DFT results

Task: estimate the PBE+D3(BJ) result for α-LiGaO2 (-1.5% axial strain in the [0001] direction) (remark: without LO-TO splitting).
Answer: highest phonon wavenumber at q = 0 (without LO–TO splitting) 569 cm⁻¹

Task: estimate the PET-OMat-S (machine-learned potential) result for Au2 Co1 Cu1 Pd2 (Pm).
Answer: B_0 146 GPa

Task: estimate the GGA-PBE result for Co2 Ta1 V1 (P4/mmm).
Answer: density of electronic states g(E) within roughly 0.2 eV on either side of the Fermi level 0.952 states/eV per atom, average electron speed at the Fermi level 2.609 10⁵ m/s, spin polarization around the Fermi energy 31.56 % and maximum local spin moment 0.377 μB

Task: estimate the GGA-PBEsol result for Al1 B1 N2 (Cm) ((100)-plane biaxial strain: +0.8%).
Answer: static dielectric constant 10

Task: estimate the r²SCAN result for Au3 Ni3 Sn2 (R-3m) ((10-10)-plane biaxial strain: +2%).
Answer: V/N 16 Å³/atom

Q: What does GGA-PBEsol give for ordered Sn0.5Ge0.5 (P6_3/mmc) (P = 4.5 GPa) (remark: doubtful)?
A: The density of states at the Fermi level is 0.525 states/eV per atom.

Task: estimate the SevenNet-0 (machine-learned potential) result for Ag1 O2 Sc1 (R-3m) (at the lattice parameters of AgInO2).
Answer: lowest zone-centre optic mode frequency (negative when imaginary) 95.68 cm⁻¹

Q: What does GGA-PBEsol give for ordered Al0.5In0.5GaZnO4 (Pm) (-1.5% axial strain in the [100] direction)?
A: The d_max from O to its first coordination shell is 2.219 Å and the mean transverse normal strain is 0.565 %.

Q: What does GGA-PBE give for Cr1 Fe1 O6 Sc2 (R3)?
A: The crystallographic density D_x is 4.477 g/cm³, the mean distance to the closest neighbouring atom is 1.985 Å, the unit-cell edge length a is 5.195 Å, the c-axis length is 13.98 Å and the average distance from the Cr site to its 6 nearest neighbors is 1.989 Å.

Q: What does r²SCAN give for La1 Ru3 Si2 (P6/mmm) (remark: doubtful: it relaxed to a cell whose proportions differ from the given one's by over 8%)?
A: The V/N is 17 Å³/atom.
In the lab, La1 Ru3 Si2 (P63/m) shows a volume of 16.55 Å³/atom (diffraction).

Q: What does GGA-PBE give for Ag1 Cl2 Cu1 (P3m1) ((0001)-plane biaxial strain: -2.4%)?
A: The unit-cell edge length a is 3.844 Å, the c-axis length is 7.080 Å, the crystallographic density D_x is 4.443 g/cm³, the mean distance to the closest neighbouring atom is 2.368 Å, the minimum first-shell coordination distance d_min of Cl is 2.282 Å and the d_max from Cl to its first coordination shell is 2.533 Å.

Q: What does GGA-PBEsol give for ordered W0.5Mo0.5RuCo2 (Amm2)?
A: The density of electronic states g(E) within roughly 0.2 eV on either side of the Fermi level is 0.793 states/eV per atom.

Q: What does r²SCAN give for InGaAlAs3 (P3m1) (remark: doubtful: it includes the strain energy of another functional's geometry)?
A: The formation energy is -0.5 eV/atom.

Q: What does GGA-PBEsol give for Zr3Ag3Hg2 (Pmm2) (at 2 GPa)?
A: The unit-cell edge length a is 4.932 Å, the lattice parameter b is 5.844 Å, the c-axis length is 5.303 Å, the crystallographic density D_x is 10.85 g/cm³, the mean distance to the closest neighbouring atom is 2.890 Å and the minimum first-shell coordination distance d_min of Ag is 2.838 Å.

Task: estimate the DFT-LDA result for Ag1 Ru3 S3 (P6_3/m).
Answer: density of electronic states g(E) within roughly 0.4 eV on either side of the Fermi level 0.766 states/eV per atom

Task: estimate the GGA-PBEsol result for Al2SbAs (P-4m2).
Answer: V/N 26 Å³/atom

Q: What does PW91 give for Hf1 Si1 (Cmmm) (at the lattice parameters of TiSi)?
A: The density of electronic states g(E) within roughly 0.2 eV on either side of the Fermi level is 0.315 states/eV per atom and the average electron speed at the Fermi level is 7.001 10⁵ m/s.

Q: What does WC give for C1 Nb2 (Pnma) (-1.6% axial strain in the [010] direction)?
A: The computed bandgap is 0.0 eV.
Experimentally, unstrained NbC0.5 (alloy, orthorhombic) has a band gap of 0 eV (a metal, no gap).

Q: What does SevenNet-l3i5 (machine-learned potential) give for In1 Ni1 Sb1 Zn1 (P3m1)?
A: The V/N is 20 Å³/atom.

Q: What does GGA-PBE give for Li2TaNbO6 (C2) (-0.75% biaxial strain in the (001) plane)?
A: The V/N is 12 Å³/atom.

Task: estimate the r²SCAN result for Nb2 Pd3 Se8 (Pbam) ((001)-plane biaxial strain: +1%).
Answer: computed bandgap 0.7 eV

Q: What does GGA-PBEsol give for Au1 Cs3 Te1 (P6_3/mmc) (P = 4 GPa)?
A: The computed bandgap is 0.3 eV.

Task: estimate the HSE06@PBE result for Cl2 I1 Tl3 (P-6m2).
Answer: computed bandgap 2.7 eV

Q: What does GGA-PBE give for a two-dimensional crystal of ordered SbTa0.5Nb0.5S4 (-0.5% in-plane biaxial strain)?
A: The lowest zone-centre optic mode frequency (negative when imaginary) is -34.43 cm⁻¹.